Calculated properties

BaGe₆ [Cmcm] was studied in DFT-HSE06, where its volume per atom equals 24.0 Å3/atom. Experimentally, it has a volume of 22.73 Å³/atom (293 K, diffraction).

Ga3Al3P4Sb2 [P3m1] was studied in PET-OMAD-S (machine-learned potential), where its compression modulus equals 67 GPa.

Within r2SCAN+rVV10, Hf₆CoS₂ [P6̄2m] is found to have a formation enthalpy of -0.77 eV atom⁻¹.

A sheet of InSe was studied in DFT-PBEsol, where its electron band mass equals 0.17 m0.